Calculated properties

When LaYO3 [R32] is calculated with GGA-PBEsol, the volume is 15.7 Å³/atom. When C10 Ge1 Si8 Sn1 [P1] is calculated with GGA-PBE, the volume is 11.2 Å³/atom. When SnGe5N8 [Pm] is calculated with PET-OMat-S+D3(BJ) (machine-learned potential), the volume is 13.1 Å³/atom. We ran GGA-PBE on Ni1 Si4 Ti1 [R-3m] and found that its volume is 14.9 Å³/atom. When rock-salt PbTe [Fm-3m] is calculated with r²SCAN, the volume is 34.7 Å³/atom. Experiment gives it a volume of 29.18 Å³/atom (diffraction). When Cu1 La1 O1 Te1 [P4/nmm] is calculated with PET-OMAD-S (machine-learned potential), the volume is 19.6 Å³/atom. When Fe1 Ni1 [P4/mmm] is calculated with MEAM (force field), the volume is 11.4 Å³/atom. When Cd1 Cr6 Ge1 [Pm-3] is calculated with LAK, the volume is 13.1 Å³/atom. We ran GGA-PBEsol on TiO2-II [Pbcn] and found that its volume is 10.2 Å³/atom. In experiments on TiO2 (P42/mnm), the volume is 10.41 Å³/atom (diffraction). When ordered InTe0.5Se0.5 [R3m] is calculated with PET-OMAD-S+D3(BJ) (machine-learned potential), the volume is 29.9 Å³/atom. We ran GGA-PBE on fcc Sc and found that its volume is 24.7 Å³/atom. Experiment gives it a volume of 23.41 Å³/atom (diffraction). When Al2 As3 In2 P1 [Pm] is calculated with MACE-MPA-0 (machine-learned potential), the volume is 25.6 Å³/atom. We ran PET-OMat-S (machine-learned potential) on C1 N1 Nb1 V1 [P3m1] and found that its volume is 10.2 Å³/atom. When Zn4S3O [P-43m] is calculated with GGA-PBE, the volume is 17.9 Å³/atom. We ran GGA-PBEsol on As3 B1 Ga1 In4 P3 [Cm] and found that its volume is 23.0 Å³/atom. When RhCo [P-6m2] is calculated with SevenNet-l3i5 (machine-learned potential), the volume is 12.6 Å³/atom. We ran SevenNet-0+D3(BJ) (machine-learned potential) on ordered Ba0.5Ca0.5F2 [R-3m] and found that its volume is 17.0 Å³/atom. When Al2 As3 Ga1 [Imm2] is calculated with PET-MAD-S 1.6 (machine-learned potential), the volume is 22.9 Å³/atom. We ran r²SCAN on Ca1 O3 Ti1 [Imma] and found that its volume is 11.3 Å³/atom. In experiments on Ca1 O3 Ti1 (Pnma), the volume is 11.18 Å³/atom (diffraction). When ordered PdTe1.25S0.75 [R3] is calculated with MACE-MPA-0 (machine-learned potential), the volume is 22.2 Å³/atom. We ran SevenNet-l3i5 (machine-learned potential) on O5 Ta1 V1 [P2_1/m] and found that its volume is 13.4 Å³/atom. Experimentally, O5 Ta1 V1 (Pnma) has a volume of 16.19 Å³/atom (diffraction). We ran PET-OMAD-S (machine-learned potential) on α-WSi2 and found that its volume is 13.4 Å³/atom. In the lab, WSi2 (I4/mmm) shows a volume of 13.48 Å³/atom (diffraction). We ran GFN1-xTB (tight binding) on Ga2AlBAs4 [Pm] and found that its volume is 20.3 Å³/atom. We ran MACE-MPA-0 (machine-learned potential) on ordered Hf0.5Zr0.5O2 [P2_1] and found that its volume is 11.5 Å³/atom.